{"formula": "GeTe", "sg": "No. 194", "xc": "r²SCAN+rVV10", "remark": "doubtful: it includes the strain energy of another functional's geometry", "energy relative to the rock-salt phase [meV/atom]": 66.39}
{"formula": "B2 NaBr", "xc": "DFT-r2SCAN", "remark": "doubtful: it includes the strain energy of another functional's geometry", "energy relative to the rock-salt phase [meV/atom]": 156.4}
{"formula": "wurtzite LiBr", "xc": "SevenNet-0+D3(BJ) (machine-learned potential)", "energy relative to the rock-salt phase [meV/atom]": 27.73}
{"formula": "HfN", "sg": "P-6m2", "xc": "DFT-r2SCAN", "remark": "doubtful: it includes the strain energy of another functional's geometry", "energy relative to the rock-salt phase [meV/atom]": 402.4}
{"formula": "GeS", "sg": "No. 216", "xc": "PET-MAD-S 1.6 (machine-learned potential)", "remark": "doubtful: it includes the strain energy of another functional's geometry", "energy relative to the rock-salt phase [meV/atom]": 265.5}
{"formula": "PbTe", "sg": "Pm-3m", "xc": "DFT-PBEsol", "remark": "doubtful: it includes the strain energy of another functional's geometry", "energy relative to the rock-salt phase [meV/atom]": 193.0}
{"formula": "WC-type NbN", "xc": "DFT (LDA)", "remark": "doubtful: it includes the strain energy of another functional's geometry", "energy relative to the rock-salt phase [meV/atom]": -165.0}
{"formula": "lutetium telluride LuTe", "sg": "No. 187", "xc": "PET-OMat-S (machine-learned potential)", "energy relative to the rock-salt phase [meV/atom]": -32.43}
{"formula": "lead selenide PbSe", "sg": "No. 194", "xc": "SCAN", "remark": "doubtful: it includes the strain energy of another functional's geometry", "energy relative to the rock-salt phase [meV/atom]": 117.3}
{"formula": "galena (PbS)", "sg": "No. 225", "case": "initial space group R3m", "xc": "DFT-PBEsol", "energy relative to the rock-salt phase [meV/atom]": 0.00, "Poisson's ratio from the Hill-averaged bulk and shear moduli": 0.267, "polycrystalline longitudinal sound velocity [km/s]": 3.682, "shear sound speed (polycrystalline) [km/s]": 2.075, "Debye temperature Θ_D from the average sound velocity [K]": 232.8, "lab value": "Poisson's ratio = 0.27 (polycrystal, PECS sintered), longitudinal speed of sound = 3.649 km/s (295 K, Voigt-Reuss-Hill average of measured elastic constants), transverse speed of sound = 1900 m/s (300 K, ultrasonic pulse-echo), Debye temperature = 228 K"}
{"formula": "NaCl", "sg": "P63/mmc", "case": "started as wurtzite", "xc": "DFT-PBEsol", "remark": "doubtful: it includes the strain energy of another functional's geometry", "energy relative to the rock-salt phase [meV/atom]": 52.01}
{"formula": "LuS", "sg": "P63/mmc", "xc": "DFT-PBEsol", "remark": "doubtful", "energy relative to the rock-salt phase [meV/atom]": 104.9}
{"formula": "silver chloride AgCl", "sg": "No. 186", "xc": "DFT-PBEsol", "energy relative to the rock-salt phase [meV/atom]": 14.70}
{"formula": "barium sulfide BaS", "sg": "No. 194", "case": "starting from the NiAs-type structure", "xc": "PET-MAD-S 1.6+D3(BJ) (machine-learned potential)", "energy relative to the rock-salt phase [meV/atom]": 108.3}
{"formula": "zirconium nitride ZrN", "sg": "No. 216", "xc": "PET-OMat-S (machine-learned potential)", "energy relative to the rock-salt phase [meV/atom]": 334.0}
{"formula": "NiAs-type MgSe", "xc": "DFT-r2SCAN", "energy relative to the rock-salt phase [meV/atom]": 11.44}
{"formula": "yttrium nitride YN", "sg": "No. 187", "xc": "r²SCAN+rVV10", "energy relative to the rock-salt phase [meV/atom]": 491.6}
{"formula": "B3 LiCl", "xc": "PBE+D3", "remark": "doubtful: it includes the strain energy of another functional's geometry", "energy relative to the rock-salt phase [meV/atom]": 4.92}